Task: estimate the r2SCAN meta-GGA result for SbSc₂Se (P4/mmm).
Answer: bulk modulus 76 GPa

Q: What does r²SCAN-L give for InGa2AlAs4 (Amm2) (-1% uniaxial strain along [100])?
A: The calculated band gap is 0.56 eV.

Q: What does HSE06+BSE give for Ba2PbF6 (Immm) (+1.6% biaxial strain in the (010) plane, other dimensions held)?
A: The binding energy of the lowest direct exciton is 1.501 eV, the energy of the lowest bright exciton is 5.126 eV and the refractive index at 589 nm with excitons is 1.710.

Q: What does DFT (PBEsol) give for beryllium cadmium zinc selenide (BeCd₂ZnSe₄) (R3m)?
A: The lowest optical phonon at the zone centre (negative if imaginary) is 27.56 cm⁻¹.

Task: estimate the r2SCAN meta-GGA result for intermetallic Co₂TiAl (P4/mmm).
Answer: energy of formation -0.53 eV/atom
When Co2TiAl (Fm-3m) is measured, the formation enthalpy is -220 kJ/mol (powder, 298 K, high-temperature direct synthesis calorimetry).

Q: What does r2SCAN meta-GGA give for CsKAg2ZrS4 (P2)?
A: The mean electron mass is 0.42 m_e.

Task: estimate the rVV10 result for MgMoSe4 (C2/c) (+3% biaxial strain in the (010) plane, other dimensions held).
Answer: lowest optical phonon at the zone centre (negative if imaginary) -35.32 cm⁻¹

Q: What does DFT (PBEsol) give for potassium magnesium arsenide (KMg₄As₃) (R-3m)?
A: The energy of formation is -0.62 eV/atom.